DFT results

Calculations on Hf2NiPtSi4 (space group Pm, no. 6) with r2SCAN yield a shortest distance from Hf to its first shell of neighbours of 2.673 Å and a longest distance from Hf to its first shell of neighbours of 3.593 Å.

With r2SCAN-L, we obtain for TiAl3-type Pt3V a density of states within about 0.2 eV of the Fermi level of 0.836 states/eV per atom, a mean Fermi velocity of 3.460 10⁵ m/s, a spin polarisation near the Fermi level of 37.67 % and a largest spin moment on one atom of 0.945 μB. In experiments on Pt3V (phase not stated), the ordered moment is 1 μB (for V, 1.7 K, atomically ordered).

With v2-sregTM, we obtain for CrCu2Fe5 (space group I4/mmm, no. 139) (remark: doubtful) a density of states within about 0.2 eV of the Fermi level of 0.770 states/eV per atom, a spin polarisation near the Fermi level of -40.10 % and a largest spin moment on one atom of 2.085 μB.

Calculations on B13P2 (space group R-3m, no. 166) with r2SCAN yield a volume of 9.0 Å³/atom.

Calculations on CdN2Ti (space group P3m1, no. 156) with PBEsol yield a formation energy of -0.65 eV/atom.

With PBEsol, we obtain for Mg2RuPdZn (space group Imm2) a volume of 16.6 Å³/atom.

Calculations on Cr3Rh13 (space group Amm2, no. 38) with mBEEF yield a magnetic moment of 0.31 μB/atom.

Calculations on C10H12P2 (space group P-1) with PET-OMat-S+D3(BJ) (machine-learned potential) (remark: doubtful: it relaxed to a cell whose proportions differ from the given one's by over 8%) yield a volume of 10.1 Å³/atom.

With SG4, we obtain for Cd2HgZn2Te5 (space group R3m) (R3m order with 20% unlike pairs) a calculated band gap of 0.23 eV.

Calculations on ordered ZrAuAl0.25Ga0.75 (space group P-43m, no. 215) (under uniaxial strain of +3% in the [001] direction) with HSE06 yield a calculated band gap of 0.82 eV.

Calculations on AgBaGa2In (space group Imm2, no. 44) with r2SCAN yield a calculated band gap of 0.00 eV.

Calculations on Co2Fe3Pd (space group P-3m1, no. 164) with r2SCAN yield a density of 8.794 g/cm³, a mean distance to the nearest neighbour of 2.453 Å, a lattice constant a of 4.102 Å, a lattice constant c of 5.076 Å and a mean distance from the Pd site to its 8 nearest neighbours of 2.559 Å.

Calculations on AuFeY2 (space group P4/mmm, no. 123) (-0.75% (001) biaxial strain) with PBEsol yield a volume of 20.1 Å³/atom.

Calculations on F6InRu (space group R-3m, no. 166) with r2SCAN (remark: not the ground state) yield a shear modulus (Hill average) of 7.40 GPa, a Young's modulus (Hill average) of 18.95 GPa, an elastic constant C11 of 28.98 GPa, an elastic constant C12 of 15.84 GPa, an elastic constant C13 of 2.89 GPa and an elastic constant C33 of 29.57 GPa.

With r2SCAN, we obtain for CNNbW (space group P3m1, no. 156) a lattice constant a of 3.056 Å, a lattice constant c of 10.70 Å, a density of 11.62 g/cm³ and a mean distance to the nearest neighbour of 2.172 Å.

With PBEsol, we obtain for K2PbZn2S4 (space group C2/m) an electron effective mass of 0.49 m_e.

Calculations on Cl6InTl (space group C2, no. 5) with PBEsol+D3(BJ) yield an electron effective mass of 0.97 m_e.

Calculations on TaVW2C3 (space group R3m) with PBEsol yield a formation energy of -0.26 eV/atom.

With HSE06+D3(BJ), we obtain for ordered ZrS1.5Se0.5 (space group Fmm2, no. 42) (under an applied pressure of 4 GPa) a volume of 17.3 Å³/atom.

With MACE-MPA-0 (machine-learned potential), we obtain for Ge3H3InO6 (space group R3m, no. 160) (remark: doubtful: it relaxed to a cell whose proportions differ from the given one's by over 8%) a volume of 15.8 Å³/atom.

Calculations on gray As (space group R-3m, no. 166) (under uniaxial strain of +1% in the [1-100] direction) with rVV10 (remark: without LO-TO splitting) yield a highest zone-center phonon of 242 cm-1. As measured, unstrained As (R-3m) has a highest zone-centre phonon of 255.7 cm⁻¹ (single crystal, Raman scattering at room temperature).

With DD-RSH-CAM, we obtain for INiO6Rb (space group P312, no. 149) (under an applied pressure of 3 GPa) a calculated band gap of 4.77 eV.

Calculations on ordered GaP0.75As0.25 (space group I-42m, no. 121) (in the Ga4P3Sb lattice) with r2SCAN yield a median energy of the optical transitions of 4.477 eV.

With LDA, we obtain for Ge2Y (space group I4_1/amd, no. 141) a formation energy of -0.59 eV/atom.